EuBiW2O9 (No. 62) was studied in PBE, where its cell parameter a equals 32.993 Å, its b-axis lattice constant equals 5.738 Å and its c lattice constant equals 4.009 Å. Measurements on it find a = 32.295, b = 5.652, c = 3.985 Å (293 K, diffraction, on the paper's own axes).
SmAlO3 (Pnma) was studied in LAK, where its average volume per atom equals 10.7 Å³ per atom. When it is measured, the volume is 10.46 Å³/atom (diffraction).